Formula & Symmetry & System & Theory & Remark & Result & measured \\
\hline
In2Te & P-3m1 & (0001) surface, 16.6 Å film & MGGAC & - & computed VBM–CBM gap 0.00 eV & - \\
AsS2Te & P1, no. 1 & - & rVV10 & - & bulk elastic modulus 12 GPa & - \\
LiAuC2 & P-6m2 & (11-20) surface, 5.6 Å film & r2SCAN & - & valence band maximum below the vacuum level 5.86 eV & - \\
ClMnO3Sr2 & P4/nmm, no. 129 & - & PBEsol & - & cell volume per atom 15.3 A^3/atom & volume 15.54 Å³/atom (diffraction) \\
TaNi5 & Cmmm & (100) surface, 9.0 Å film & vdW-DF3-opt1 & - & DOS near E_F (about ±0.2 eV) 0.867 states/eV per atom & - \\
Ga2Pu & Fd-3m, no. 227 & - & PET-OMat-S (machine-learned potential) & - & bulk elastic modulus 63 GPa & - \\
FeOPdTe & P4/nmm, no. 129 & (101) surface, 10.5 Å thick layer & BEEF-vdW & doubtful: the cells may differ in a second way, such as a distortion that only some of them made, so their differences needn't come from the stated change & vacuum work function 4.93 eV & - \\
HK3OS4W & Pmn2_1, no. 31 & point defect Se_S (site 2 of 3), substituted fraction x = 1/16 & HSE06 & - & cell length a 9.724 angstrom; length of lattice vector b 6.507 angstrom; length of lattice vector c 8.254 angstrom; average distance from the dopant atom to the nearest neighboring atom 1.470 angstrom; change in average atomic volume 0.968 % & - \\
Ba2CuSr2 & P4/mmm, no. 123 & point defect Au_Cu, 25% Au-doped & r2SCAN & - & DOS near E_F (about ±0.4 eV) 1.036 states/eV per atom & - \\
Ir2ZnZr & Fm-3m, no. 225 & (110) surface, 4.4 Å thick layer & r2SCAN & - & average nearest-neighbour interatomic distance 2.598 angstrom; film thickness t from the outermost nuclear positions 2.452 angstrom; minimum atomic pair distance r_min 2.585 angstrom & - \\
Al2LaPd4Zn & R-3m, no. 166 & point defect La_Al[0], relative to the pure elements, supercell of 32 atoms & PET-OMat-S (machine-learned potential) & - & ΔE_f 1.06 eV & - \\
BrCdSbSr & R-3m, no. 166 & point defect Se_Sb, substituted fraction x = 1/8 & r²SCAN+D3(BJ) & - & substitutional energy -0.38 eV & - \\
AlTi2Zn & P4/mmm, no. 123 & point defect Vac_Ti[0], 32-atom supercell & HSE06 & - & DOS near E_F (about ±0.4 eV) 0.633 states/eV per atom & - \\
Ge6Ta2W & C222, no. 21 & - & PBEsol & without LO-TO splitting & maximum zone-center phonon frequency (no LO-TO splitting) 259 cm⁻¹ & - \\
Al3GaInO8 & Cm, no. 8 & - & rMS-RPBEl & doubtful: it includes the strain energy of another functional's geometry & formation enthalpy -2.12 eV/atom & - \\
Ga4O7Sr & C2/c, no. 15 & point defect Sn_Ga (site 1 of 2), substituted fraction x = 1/8 & mBJ & - & computed maximum gap around the Fermi energy 4.026 eV; computed E_gap (HOMO-LUMO) 0.000 eV & - \\
BeCuGaSe4Zn & I-4, no. 82 & - & PBEsol & - & average electron effective mass 0.12 mₑ & - \\
AlB2-type HfB2 & P6/mmm & - & LDA & - & DOS near E_F (about ±0.4 eV) 0.099 states/eV per atom & - \\
ordered InP0.75As0.25 & P3m1, no. 156 & (11-20) surface, 4.2 Å thick layer & HSE06 & - & computed direct band gap 2.654 eV & - \\
MoS6SnW & Cm, no. 8 & 2D sheet, thickness 1 layer & HSE06+D3 & - & valence band maximum below the vacuum level 6.25 eV & - \\
Co2Ni & I4/mmm, no. 139 & (100) surface, 6.1 Å thick layer & r2SCAN & - & specific surface energy 2.51 J m⁻² & - \\
As2S5 & C2/c, no. 15 & point defect Se_S (site 2 of 3), 5% Se-doped & DD-r²SCANH & - & computed maximum gap around the Fermi energy 2.321 eV; computed E_gap (HOMO-LUMO) 2.321 eV & undoped As2S5 (amorphous): optical gap 2.2 eV (optical absorption edge) \\
BMg2Pd5Pt & I4mm, no. 107 & - & PET-OMat-S (machine-learned potential) & - & Hill-averaged shear modulus G_H 55.61 GPa; Young's modulus E in the Hill approximation 147.7 GPa; ω_max(Γ) of the simulation cell 608.5 cm⁻¹; mixing enthalpy with respect to Fm-3m Mg2Pt6B and Fm-3m Mg2Pd6B -10.47 meV atom⁻¹; Poisson's ratio ν_H in the Hill approximation 0.328; v_L (polycrystal) 4.724 km/s & - \\
Be2CdSe3 & Fdd2 & (010) surface, 11.6 Å film & PBEsol+D3 & doubtful: it includes the strain energy of another functional's geometry & specific surface energy 0.75 J m⁻² & - \\